Calculated properties

When unstrained AlP (zincblende, F-43m) is measured, the smallest direct gap is 3.63 eV (4 K, optical). r²SCAN predicts that AlP (aluminium phosphide) (space group R-3m, No. 166) (on the lattice of GaP) has a theoretical smallest direct gap of 0.971 eV. DFT-LDA gives SnGe3Se4 (space group Pm) (+1.5% uniaxial strain along [010]) a theoretical smallest direct gap of 0.555 eV. When unstrained Al2S3 (P61) is measured, the band gap is 4.1 eV. PW91 gives Al2S3 (aluminium sulphide) (space group Cc, No. 9) (-3% biaxial strain in the (001) plane) a theoretical smallest direct gap of 2.799 eV. SCAN gives CdPb2Te3 (space group C2/m, No. 12) (on the lattice of CdHg2Te3) (remark: doubtful: the gap is so narrow that the bands may be crossed or inverted) a theoretical smallest direct gap of 0.689 eV. HSE06@PBE gives GaAl2BN4 (space group Pm, No. 6) a theoretical smallest direct gap of 5.062 eV. Measurements on CsAuI3 (I4/mmm) find an optical gap of 1.31 eV (distorted perovskite, optical reflectivity). revPBE predicts that tetragonal CsAuI3 (space group I4/mmm) has a theoretical smallest direct gap of 0.728 eV. TPSS predicts that Ga2S2Te (space group I41md, No. 109) (at 1 GPa) has a theoretical smallest direct gap of 2.243 eV. When GaAlO3 (alloy, R-3c) is measured, the band gap is 6.45 eV (film, XPS energy-loss onset). HSE06@PBE predicts that GaAlO3 (space group R3m, No. 160) (-0.8% biaxial strain in the (11-20) plane) has a theoretical smallest direct gap of 4.736 eV. r2SCAN+D3(BJ) gives Cu2InAlSe4 (space group P-3m1, No. 164) a theoretical smallest direct gap of 1.140 eV. HSEsol predicts that Sc2CS (space group P3m1, No. 156) (-2.25% biaxial strain in the (0001) plane) has a theoretical smallest direct gap of 1.908 eV. Measurements on unstrained SiO2 (P42/mnm) find an optical gap of 8.75 eV (single crystal, 290 K, optical absorption threshold). HSE06@PBE gives α-quartz silicon dioxide (+0.5% biaxial strain in the (0001) plane) a theoretical smallest direct gap of 7.967 eV. GW (G0W0 from PBE) gives Mg2SnSiO6 (space group Cm, No. 8) a theoretical smallest direct gap of 4.681 eV. r2SCAN+rVV10 predicts that Cd2ZnSeTe2 (space group P3m1, No. 156) has a theoretical smallest direct gap of 0.824 eV. DFT-LDA predicts that H4AlNF4 (space group I4/mcm, No. 140) has a theoretical smallest direct gap of 7.179 eV. HSE06@PBE predicts that GeSi5N8 (space group R-3m, No. 166) has a theoretical smallest direct gap of 3.631 eV. Experiment gives TiO2 (P42/mnm) a smallest direct gap of 3.2 eV (rutile). WC predicts that rutile (titania) has a theoretical smallest direct gap of 1.808 eV. When BN (hexagonal (h-BN), P63/mmc) is measured, the smallest direct gap is 6.45 eV (film, doped, 300 K, photocurrent excitation spectroscopy). rev-vdW-DF2 predicts that BN (space group P-6m2) (-3% uniaxial strain along [11-20]) has a theoretical smallest direct gap of 4.475 eV. HSE06@PBE predicts that BiAlO3 (space group R3m, No. 160) (+1.2% biaxial strain in the (0001) plane) has a theoretical smallest direct gap of 4.147 eV. When GaP (P63mc) is measured, the band gap is 2.19 eV (nanostructure, film, 10 K, photoluminescence excitation). HSE06@PBE gives wurtzite gallium(III) phosphide (space group P63mc, No. 186) (+1.5% biaxial strain in the (0001) plane) a theoretical smallest direct gap of 1.856 eV. HSE gives Ge6Sn2Se7Te (space group Pm, No. 6) (remark: doubtful: the gap is so narrow that the bands may be crossed or inverted) a theoretical smallest direct gap of 0.161 eV. GGA-PBE predicts that ScIn2GaO6 (space group R3, No. 146) (-2.4% biaxial strain in the (0001) plane) has a theoretical smallest direct gap of 2.477 eV. HSE06@PBE gives β-Ca3Al2N4 (-2% uniaxial strain along [001]) a theoretical smallest direct gap of 3.901 eV. HSE06@PBE predicts that Li4TeSeO8 (space group Amm2, No. 38) (+1.5% biaxial strain in the (001) plane) has a theoretical smallest direct gap of 4.488 eV. GLLB-SC gives GaAlN2 (space group P3m1, No. 156) (at 12 GPa) a theoretical smallest direct gap of 5.118 eV.